PBEsol predicts that β-MnO2 in P42/mnm, No. 136 (+0.75% uniaxial strain along [110]) has a net moment of 0.0 μB per atom.
When BP (F-43m) is measured, the smallest direct gap is 4.25 eV (film, photo- and electroreflectance). GW (G₀W₀@PBE) predicts that zinc blende BP in F-43m, No. 216 (+1.5% biaxial strain in the (001) plane) has a calculated smallest direct gap of 4.089 eV.
PBEsol gives an ultrathin sheet of MoReS4 (+0.75% biaxial strain in its plane) a work function of 4.5 eV.
PBE predicts that ZrVN2 in P4/mmm (on the lattice of ZrTiN2) has a net moment of 0.4 μB per atom.
When La2O3 (C-form, Ia-3) is measured, the optical gap is 5.6 eV (film, onset of strong absorption, UV absorption edge). PBE predicts that A-La2O3 (-1.5% biaxial strain in the (0001) plane) has a calculated smallest direct gap of 3.950 eV.
SCAN gives a sheet of ZrS2 (-1.5% uniaxial strain along a shortest lattice vector) a calculated band gap of 1.4 eV.
Experimentally, unstrained SnS2 (P-3m1) has an optical gap of 2.29 eV (300 K, piezoreflectance). GW (G₀W₀@PBE) predicts that 2H-SnS2 in P-3m1 (+3% biaxial strain in the (0001) plane, other dimensions held) has a calculated band gap of 1.9 eV.
PBE predicts that L10 MnGa (at 3 GPa) has a density of states within about 0.2 eV of the Fermi level of 0.461 states/eV per atom, a mean Fermi velocity of 5.224 10⁵ m/s, a spin polarisation near the Fermi level of -26.69 % and a largest spin moment on one atom of 2.482 μB.
rev-vdW-DF2 predicts that CdSnO2 in P4mm has an energy of formation of -1.1 eV per atom.
When unstrained K3CO3F (R-3c) is measured, a = 7.418, c = 16.392 Å. PBE predicts that K3CO3F in R-3c (-2% biaxial strain in the (10-10) plane) has a lattice constant c of 16.10 Å, a density of 2.452 g/cm³, a mean distance to the nearest neighbour of 1.958 Å, a shortest distance from C to its first shell of neighbours of 1.303 Å, a longest distance from C to its first shell of neighbours of 1.303 Å and a strain normal to the (10-10) plane of 1.867 %.
PBEsol predicts that Li6CoSn2 in P-62m has a spin polarisation near the Fermi level of -60.14 % and a largest spin moment on one atom of 1.392 μB.
GW (G₀W₀@PBE) predicts that HfSnO4 in Cmmm has a calculated smallest direct gap of 3.923 eV.